Computed values

Experiment gives ZrPtSi (Pnma) a volume of 16.17 Å³/atom (295 K, diffraction).
Q: What does GGA-PBE give for the zirconium platinum silicide ZrPtSi (space group F-43m, no. 216)?
A: The volume is 19 Å³/atom.

Task: estimate the MACE-MPA-0 (machine-learned potential) result for SrPBr (space group I4mm, no. 107).
Answer: elastic constant C44 3.47 GPa and Poisson's ratio (Hill average) 0.225

Q: What does r²SCAN give for the bismuth ruthenium scandium oxide Bi2RuScO6 (space group P4/mmm, no. 123) (remark: doubtful: it includes the strain energy of another functional's geometry)?
A: The formation energy is -1.6 eV/atom.

As measured, ZnTe (F-43m) has a formation enthalpy of -28.5 kcal/mol (298 K).
Q: What does r²SCAN give for ZnTe (space group F-43m) (remark: doubtful: it includes the strain energy of another functional's geometry)?
A: The formation energy is -0.6 eV/atom.

Q: What does PET-MAD-S 1.6 (machine-learned potential) give for GeSi5 (space group P3m1, no. 156)?
A: The elastic constant C44 is 47.97 GPa, the Poisson's ratio (Hill average) is 0.238, the Vickers hardness (empirical estimate) is 8.079 GPa, the longitudinal speed of sound in a polycrystal is 7.370 km/s, the transverse speed of sound in a polycrystal is 4.319 km/s and the elastic Debye temperature is 520.4 K.

Task: estimate the MACE-MPA-0 (machine-learned potential) result for Sn2GeSi (space group P-4m2, no. 115) ((001) in-plane biaxial strain of -0.5%).
Answer: lowest optical phonon at the zone centre (negative if imaginary) 66.77 cm⁻¹

Q: What does GGA-PBE give for Li2SrTaNbO7 (space group P4/nmm, no. 129)?
A: The mean electron effective mass is 0.42 m_e.

Q: What does GGA-PBE give for Ba3MgP2O (space group P4/mmm, no. 123)?
A: The formation energy is -1.2 eV/atom.

Q: What does Stillinger-Weber (force field) give for Zn5Se2Te3 (space group R3m) (-1% biaxial strain in the (10-10) plane)?
A: The volume is 26 Å³/atom.

Task: estimate the GGA-PBE result for In4As3Sb (space group Cm) (+1% biaxial strain in the (001) plane).
Answer: theoretical band gap 0.0 eV

Task: estimate the MACE-MPA-0 (machine-learned potential) result for the barium lanthanum arsenide Ba3LaAs2 (space group Immm, no. 71).
Answer: formation energy -0.8 eV/atom

Q: What does rVV10 give for the Ni-Ag-Cu-In compound NiAgCu2In2 (space group P-6m2, no. 187) (remark: doubtful: it includes the strain energy of another functional's geometry)?
A: The formation energy is 0.1 eV/atom.

Task: estimate the MACE-MPA-0 (machine-learned potential) result for the lanthanum yttrium aluminum oxide LaY2AlO6 (space group P3m1, no. 156).
Answer: volume 13 Å³/atom

Task: estimate the GGA-PBE result for the yttrium vanadium chromium oxide Y2VCrO6 (space group P4/mmm, no. 123).
Answer: density 5.576 g/cm³, mean distance to the nearest neighbour 2.060 Å, lattice constant a 3.810 Å, lattice constant c 7.730 Å and mean distance from the Y site to its 12 nearest neighbours 2.707 Å

Task: estimate the GGA-PBEsol result for HfTiGe2 (space group Cmmm).
Answer: density of states within about 0.2 eV of the Fermi level 0.480 states/eV per atom and mean Fermi velocity 3.831 10⁵ m/s

Task: estimate the LAK result for the Ru-Ir-Co compound RuIr4Co3 (space group P2, no. 3).
Answer: net magnetic moment 1.2 μB/atom